Simulation summary

Formula  Symmetry  Functional  Remark  Formation energy per atom [eV/atom]  expt.
Sr2CP2BrI  Cm  DFT-r2SCAN  -  -1.2  -
ScInTe3  Cmc21  SOGGA11  doubtful: it includes the strain energy of another functional's geometry  -0.8  -
AgSb2Sn  P4mm  DFT-r2SCAN  -  0.3  -
In2GaAlSb2P2  P1  DFT-r2SCAN  -  -0.3  -
Mg2PbSiP4  I-4  DFT-HSE06  -  -0.3  -
MgNb2Ti  P4/mmm  DFT-r2SCAN  -  0.1  -
CaLiSb  I4/mmm  WC  -  -0.9  -
VNb3C2N2  P4/mmm  DFT-PBEsol  -  -0.9  -
Ti2IrB2  P4/mbm  TPSS  -  -1.0  -
Al4AsS3  I4/mmm  SCAN+rVV10  -  -0.6  -
PtZr2S3Te3  Cm  DFT (LDA)  doubtful: it includes the strain energy of another functional's geometry  -0.9  -
lithium hexafluorophosphate  Fm-3m  DFT-PBEsol  -  -2.8  LiPF6 (R-3): formation enthalpy = -2296 kJ/mol (298.15 K)
LaPdAg2  R3m  DFT-HSE06  -  -0.4  -
KNaCd2Bi2  P4mm  AM05  -  -0.3  -
CaHgAsCl  R-3m  rVV10  -  -1.2  -
Ta4C2PS  P-6m2  DFT-HSE06  doubtful: it includes the strain energy of another functional's geometry  -0.9  -